crystal	symmetry	system	measured	functional	remark	result
SnBiSbTe4	-	2D sheet	-	DFT (LDA)	-	ionization potential 5.3 eV
HfTiSi2	P2_1/m, no. 11	(100) plane strained biaxially by +3%	-	MACE-MPA-0 (machine-learned potential)	-	energy relative to the unstrained cell 28.40 meV/atom; mean in-plane stress, positive in tension 8.830 GPa
Ca7La	P-6m2, no. 187	-	-	WC	-	volume 39 Å³ per atom
Mg5Se2Te3	I-4m2, no. 119	-	-	PET-OMAD-S+D3(BJ) (machine-learned potential)	-	formation energy -0.9 eV per atom
Al4PAs2Sb	Pmm2	+1% biaxial strain in the (001) plane	-	GFN1-xTB (tight binding)	-	energy relative to the unstrained cell 1.090 meV/atom; mean in-plane stress, positive in tension 0.765 GPa
BiSbSe2Te	R3m, no. 160	(0001) plane strained biaxially by -0.75%	-	PBE+D3(BJ)	-	strain normal to the (0001) plane 0.823 %
β-SbO2	C2/c, no. 15	+3% [100] uniaxial strain	unstrained SbO2 (C2/c): volume = 12.66 Å³/atom (diffraction)	PET-OMAD-S+D3(BJ) (machine-learned potential)	-	volume 13 Å³ per atom
ScP2	P6/mmm, no. 191	-	-	DFT-PBE	-	volume 17 Å³ per atom
Mg2SnSiN4	I-4, no. 82	+4.5% (001) biaxial strain, out-of-plane dimension fixed	-	DFT-PBEsol	-	energy relative to the unstrained cell 44.19 meV/atom; mean in-plane stress, positive in tension 12.07 GPa
TlGaTe2	I4/mcm, no. 140	-1.5% [001] uniaxial strain	-	DFT-PBEsol	-	mean transverse strain 0.442 %
Cs5RbCl6	P2/m, no. 10	-	-	PET-MAD-S 1.6 (machine-learned potential)	without LO-TO splitting	highest zone-center phonon frequency 165 cm⁻¹
InGa2AlO6	Cm	-	-	DFT-PBE	-	mean electron effective mass 0.25 electron masses